Computed values

2H beta-gallium selenide, 2D sheet, 2 layers by hybrid DFT (HSE06) -> electron affinity (EA) 3.6 eV; vs measured: GaSe (phase not stated): electron affinity 3.35 eV
AgCu4Al5 (Cm), (010) surface plane, 4.1 Å film by SevenNet-0 (machine-learned potential) -> surface formation energy 0.9 J/m²
GaAlNAs (P3m1), (11-20) surface plane, 3.5 Å film by PET-OMat-S (machine-learned potential) -> surface formation energy 0.0 J/m²
TaWMo3P5 (P3m1) by DFT (LDA) -> lattice constant a 3.211 Å, unit-cell parameter c 15.99 Å
La3YAl4O12 (Im-3m) by BLYP (remark: doubtful) -> harmonic mean of the directional hole effective masses 0.925 m₀
YGe2NbO8 (I-4), neutral Ge vacancy (site 2 of 2), 24-atom cell by DFT (PBEsol) -> average nearest-neighbor outward relaxation at the defect site 0.245 Å, maximum displacement of a host atom from its unrelaxed position 0.307 Å
GaAl3As4 (R3m), (11-20) surface plane, 8.0 Å film by PBE+D3 -> ionization energy 5.1 eV
TiTaGe2Si2 (F222) by vdW-DF -> calculated bandgap 0.0 eV
CoFe (P2/c), (001) surface plane, 3.4 Å film by DFT (PBEsol) -> vacuum work function 4.5 eV
SnGe4Se2Te3 (Cm), As at the Se position (site 2 of 2), 1 in 6 by DFT (PBE) (remark: doubtful: it includes the strain energy of another functional's geometry) -> energy of substitution 0.8 eV
ReW3S6Se2 (P3m1) by LAK -> spin polarization P close to the Fermi level 83.37 %, largest on-site spin moment 1.067 Bohr magnetons
yttrium chromite (Pnma), (100) surface plane, 8.3 Å film by MACE-MPA-0+D3(BJ) (machine-learned potential) (remark: not the ground state) -> surface formation energy 1.8 J/m²
WNbS2Se2 (P3m1), Bi at the Nb position, 1 in 4 by DFT (LDA) (remark: doubtful: it includes the strain energy of another functional's geometry) -> energy of substitution 4.8 eV
HfNbS4 (P2/m) by PBE+D3(BJ) -> lattice constant a 5.722 Å, cell parameter along the b axis 3.443 Å, unit-cell parameter c 6.001 Å, mass per unit volume 5.613 g/cm^3, mean distance to the closest neighbouring atom 2.486 Å, β (conventional cell) 90.18 deg
Ta2WNbMo2C3N3 (Cm) by DFT (r2SCAN) -> ΔEf -0.6 eV/atom
LiScTeSe (R3m) by DFT (PBEsol) -> lattice constant a 4.446 Å, unit-cell parameter c 19.79 Å, mass per unit volume 3.801 g/cm^3, mean distance to the closest neighbouring atom 2.628 Å, Te–neighbour distance averaged over the 4 closest atoms 2.658 Å, Se–neighbour distance averaged over the 4 closest atoms 2.635 Å
CdZnS2 (P3m1), (11-20) surface plane, 3.9 Å film by DFT (PBEsol) -> surface formation energy 0.3 J/m²
trigonal Te (P3121) by rVV10 -> volume per atom 36 Å^3/atom; vs measured: volume 33.94 Å³/atom (diffraction)
tetragonal tin monoxide, 2D sheet, 1 layer by vdW-DF -> calculated minimum direct band gap 2.978 eV; vs measured: bulk SnO (P4/nmm): smallest direct gap 2.5 eV
TaNbN2 (P-3m1), (10-10) surface plane, 7.5 Å film by DFT (PBEsol) -> vacuum work function 4.3 eV
wurtzite AlSb (P63mc), (10-10) surface, 3.8 Å film by HSE06@PBE -> electron affinity (EA) 3.1 eV; vs measured: AlSb (zincblende, F-43m): electron affinity 3.6 eV (300 K)
HfVO4 (P21), (001) surface plane, 14.9 Å film by PET-OMat-S+D3(BJ) (machine-learned potential) -> surface formation energy 2.7 J/m²
Ag2CuAl (P3m1), (11-20) surface plane, 8.5 Å film by PET-OMat-S (machine-learned potential) -> surface formation energy 1.0 J/m²
ZrTiN2 (P4/mmm), (110) surface plane, 4.5 Å film by DFT (PBE) -> surface formation energy 1.3 J/m²
Sb4Se3TeS2 (Cm) by DFT (LDA) (remark: doubtful: it includes the strain energy of another functional's geometry) -> ΔEf -0.3 eV/atom
TiMoC (I-4m2), N at the C position (next to 2 Mo and 4 Ti), 10% N by DFT (PBEsol) -> density of states N(E) averaged over approximately EF ± 0.4 eV 0.631 states/eV per atom
As2Si3O9 (P63/m), sheet, 1 layer by PBE+D3(BJ) -> cleavage energy 0.4 J/m²
CoNi (P4/mmm), (110) surface, 5.2 Å film by DFT (PBEsol) -> vacuum work function 5.0 eV
Nb2W3 (Fmmm) by PET-MAD-S 1.6 (machine-learned potential) -> volume per atom 17 Å^3/atom
GaAl2PAs2 (P3m1), (11-20) surface, 4.0 Å film by DFT (PBE) -> electron affinity (EA) 3.7 eV
GeBi2Te4, Br at the Te position (3-fold site) in a sheet, 1 in 16 by DFT (PBE) -> lattice constant a 4.394 Å, out-of-plane distance between the outermost atoms 10.97 Å, ⟨dNN⟩ (dopant site, 3-fold coordination) 3.111 Å, relative change in area per atom 1.396 %
zirconium ruthenium phosphide (P31m), neutral P-on-Ru antisite, 27-atom cell by DFT (r2SCAN) -> average nearest-neighbor outward relaxation at the defect site 0.006 Å, maximum displacement of a host atom from its unrelaxed position 0.305 Å